First-principles data

Ge₅Si₇C₄ [Pm], under uniaxial strain of +2% in the [001] direction by DFT-LDA -> D(E) averaged from about 0.4 eV below to about 0.4 eV above E_F 0.096 states/eV per atom
Sr₂In [P6̄2m] by HSE12 -> atomic volume 40.8 Å³ per atom
La₄Co₂ZnCd₂ [Pm] by vdW-DF3-opt2 -> computed bandgap energy 0.00 eV
Rb₂ScAlF₄Cl₄ [I4/mmm] by r2SCAN meta-GGA -> computed bandgap energy 4.87 eV
C₄H₈N₂O₄ [C2/m], pressurized to 4 GPa by rVV10 -> atomic volume 8.2 Å³ per atom [experiment: C4H8N2O4 (C2/m) at ambient pressure: volume = 9.35 Å³/atom (diffraction)]
BaAl2ZrO6 [R32] by SevenNet-l3i5 (machine-learned potential) (remark: without LO-TO splitting) -> highest-frequency Γ mode without LO–TO splitting 720 cm^-1
Y4PdAu2Zn [R-3m], +2% uniaxial strain along [11-20] by GGA-PBEsol -> atomic volume 22.0 Å³ per atom
rutile-type PdF2 [P42/mnm] by GGA-PBEsol (remark: doubtful: a missing or small moment may come from starting with too little spin, or none) -> atomic volume 13.5 Å³ per atom [experiment: volume = 13.64 Å³/atom (diffraction)]
B4 magnesium selenide, under uniaxial strain of -2.25% in the [11̄00] direction by GGA-PBEsol -> average transverse strain 0.824 %
ZrTiSn₂Se₂ [P4mm] by r2SCAN meta-GGA -> D(E) averaged from about 0.2 eV below to about 0.2 eV above E_F 0.380 states/eV per atom, shear modulus (VRH average) 26.80 GPa, Hill Young's modulus E_H 73.70 GPa, C11 168.6 GPa, C12 72.75 GPa, C13 48.15 GPa
C16H12N8O2 [P-1] by HSE06+D3 -> computed bandgap energy 3.05 eV
Sr₄Bi₂Se [I4/mmm] by PBEsol+D3 (remark: doubtful: the gap is so narrow that the bands may be crossed or inverted) -> computed bandgap energy 0.09 eV
Fe3GaGe2 [P6/mmm] by r2SCAN meta-GGA -> magnetic moment per atom 1.00 Bohr magnetons per atom
germyl chloride (GeH₃Cl) [Cmc2₁] by rev-vdW-DF2 -> electron effective mass m* 0.58 m0
In₄SeS [P3̄m1] by optPBE-vdW -> D(E) averaged from about 0.4 eV below to about 0.4 eV above E_F 0.288 states/eV per atom
LiVPO₅ [Aem2] by r2SCAN meta-GGA -> magnetic moment per atom 0.12 Bohr magnetons per atom
Nb₃CrAl₂B₂ [P3m1] by PBEsol+SOC -> computed bandgap energy 0.00 eV
InCrBF₆ [P1], 120° spiral spin structure by HSE06 hybrid DFT -> maximum atom-resolved spin moment 3.676 μB, total energy with respect to the solution started from parallel spins 0.216 meV per Cr atom
BaMgCu [P4/nmm], (001)-plane biaxial strain: -1% by r2SCAN meta-GGA -> unit-cell parameter a 4.311 Å, unit cell dimension c 9.735 Å, ρ 4.134 g/cc, mean nearest-neighbor separation 2.938 Å, minimum distance from Mg to its nearest neighbors 2.722 Å, maximum first-shell bond length around magnesium 3.048 Å
vacancy-ordered double perovskite cesium tin(IV) bromide [Fm3̄m] by PBEsol+D3(BJ)-ATM+SOC -> atomic volume 32.4 Å³ per atom
CsHgTlCl₆ [P312], under uniaxial strain of +3% in the [112̄0] direction by MVS (remark: doubtful) -> orientationally averaged effective hole mass (harmonic average) 7.478 m0
In₂GaAlN₄ [Amm2], under uniaxial strain of +1% in the [100] direction by HSE06 hybrid DFT -> atomic volume 13.1 Å³ per atom
C₁₀H₁₂Cl₂AgN₄O₂ [P1̄], pressurized to 3 GPa by r2SCAN+D3(BJ) -> unit-cell parameter a 3.526 Å, b-axis length 7.053 Å, unit cell dimension c 11.43 Å, ρ 2.358 g/cc, mean nearest-neighbor separation 1.268 Å, minimum distance from N to its nearest neighbors 1.321 Å
LuCr₄Cu₃O₁₂ [Im3̄] by GGA-PBEsol -> magnetic moment per atom 0.30 Bohr magnetons per atom